Calculated properties

At the r2SCAN meta-GGA level, Zr2CrMn2Fe (space group C2/m) (remark: doubtful) shows a unit cell dimension a of 8.684 Å, a length of lattice vector b of 5.253 Å, a unit-cell parameter c of 5.036 Å, a calculated density of 6.962 g/cm³, a mean nearest-neighbor separation of 2.670 Å and a β angle of the conventional unit cell of 123.8 deg.
At the r2SCAN meta-GGA level, cubic SrTiO3 shows a unit cell dimension a of 3.907 Å, a calculated density of 5.109 g/cm³, a mean nearest-neighbor separation of 2.115 Å, a minimum first-shell distance around Ti of 1.953 Å and a largest Ti–ligand distance in the first coordination shell of 1.953 Å. Experimentally, it has a = 3.9 Å (cubic) and a density of 5.117 g/cm³ (single crystal).
According to DFT (PBEsol), LaO (space group Fddd) has a unit cell dimension a of 7.759 Å, a length of lattice vector b of 8.993 Å, a unit-cell parameter c of 11.20 Å, a calculated density of 5.264 g/cm³ and a mean nearest-neighbor separation of 2.363 Å.
At the HSE06 hybrid DFT level, ZnS (space group R3m) (+3% biaxial strain in the (0001) plane) shows a unit cell dimension a of 3.950 Å, a unit-cell parameter c of 36.97 Å, a calculated density of 3.887 g/cm³, a mean nearest-neighbor separation of 2.358 Å, a minimum first-shell distance around S of 2.356 Å and a largest S–ligand distance in the first coordination shell of 2.394 Å. When unstrained ZnS (12R, R3m) is measured, a = 3.82, c = 37.44 Å. When unstrained ZnS (α (hexagonal), P63mc) is measured, the density is 4.09 g/cm³ (theoretical density).
According to r2SCAN meta-GGA, Ti4SiC2Sb (space group P-6m2) has a unit cell dimension a of 3.143 Å, a unit-cell parameter c of 12.98 Å, a calculated density of 5.463 g/cm³ and a mean nearest-neighbor separation of 2.299 Å.
At the r2SCAN meta-GGA level, HgZnSe2 (space group P-4m2) (at 3 GPa) shows a unit cell dimension a of 4.093 Å, a unit-cell parameter c of 5.918 Å, a calculated density of 7.100 g/cm³, a mean nearest-neighbor separation of 2.480 Å, a minimum first-shell distance around Se of 2.432 Å and a largest Se–ligand distance in the first coordination shell of 2.626 Å.
At the HSE06 hybrid DFT level, Be2Hg4TeSe5 (space group Cm) (-1.5% biaxial strain in the (001) plane) shows a unit cell dimension a of 7.120 Å, a length of lattice vector b of 12.17 Å, a unit-cell parameter c of 6.895 Å, a calculated density of 7.463 g/cm³, a mean nearest-neighbor separation of 2.374 Å and a minimum first-shell distance around Te of 2.424 Å.
According to r2SCAN+rVV10, WOBr3 (space group C2/m) (-1% uniaxial strain along [100]) has a unit cell dimension a of 12.95 Å, a length of lattice vector b of 3.759 Å, a unit-cell parameter c of 11.29 Å, a calculated density of 5.952 g/cm³, a mean nearest-neighbor separation of 2.245 Å and a minimum first-shell distance around Br of 2.414 Å. When unstrained WOBr3 (phase not stated) is measured, the density is 5.87 g/cm³.
At the HSE06 hybrid DFT level, zinc-blende InP (space group F-43m) shows a unit cell dimension a of 5.902 Å, a calculated density of 4.711 g/cm³, a mean nearest-neighbor separation of 2.555 Å, a minimum first-shell distance around In of 2.555 Å and a largest In–ligand distance in the first coordination shell of 2.555 Å. As measured, InP (F-43m) has a = 5.86 Å (zinc blende, powder XRD) and a density of 4.79 g/cm³ (theoretical density).
According to HSE06 hybrid DFT, In2Al2SbAs3 (space group P-4m2) (+0.75% uniaxial strain along [001]) has a unit cell dimension a of 4.232 Å, a unit-cell parameter c of 12.09 Å, a calculated density of 4.834 g/cm³, a mean nearest-neighbor separation of 2.570 Å, a minimum first-shell distance around As of 2.501 Å and a largest As–ligand distance in the first coordination shell of 2.641 Å.
At the HSE06+D3 level, Ca2AsPS6 (space group R3) (+1% biaxial strain in the (0001) plane) shows a unit cell dimension a of 6.633 Å, a unit-cell parameter c of 20.07 Å, a calculated density of 2.465 g/cm³, a mean nearest-neighbor separation of 2.242 Å, a minimum first-shell distance around Ca of 2.847 Å and a largest Ca–ligand distance in the first coordination shell of 2.916 Å.
At the HSE06 hybrid DFT level, beta-ZnMoO4 shows a unit cell dimension a of 4.701 Å, a length of lattice vector b of 5.781 Å, a unit-cell parameter c of 4.854 Å, a calculated density of 5.674 g/cm³, a mean nearest-neighbor separation of 1.837 Å and a β angle of the conventional unit cell of 90.53 deg. Measurements on ZnMoO4 (P2/c) find a = 4.699, b = 5.749, c = 4.904 Å (powder X-ray diffraction, on the paper's own axes). Measurements on ZnMoO4 (P-1) find a density of 4.34 g/cm³.
According to r2SCAN meta-GGA, SrCaMgP2 (space group Cmc21) has a unit cell dimension a of 4.270 Å, a length of lattice vector b of 16.60 Å, a unit-cell parameter c of 7.031 Å, a calculated density of 2.851 g/cm³ and a mean nearest-neighbor separation of 2.737 Å.
At the r2SCAN meta-GGA level, PtAgCu3 (space group Cm) shows a unit cell dimension a of 4.699 Å, a length of lattice vector b of 2.708 Å, a unit-cell parameter c of 10.79 Å, a calculated density of 12.06 g/cm³, a mean nearest-neighbor separation of 2.596 Å and a mean interatomic distance between platinum and its 12 nearest neighbouring atoms of 2.681 Å.
According to rVV10, SnSTe (space group P6_3mc) has a unit cell dimension a of 3.997 Å, a unit-cell parameter c of 12.03 Å, a calculated density of 5.553 g/cm³ and a mean nearest-neighbor separation of 2.812 Å.
According to r2SCAN meta-GGA, YGaH6 (space group R-3m) (+2% biaxial strain in the (0001) plane) has a unit cell dimension a of 4.375 Å, a unit-cell parameter c of 12.76 Å, a calculated density of 3.877 g/cm³, a mean nearest-neighbor separation of 1.806 Å, a minimum first-shell distance around Ga of 1.717 Å and a largest Ga–ligand distance in the first coordination shell of 1.717 Å.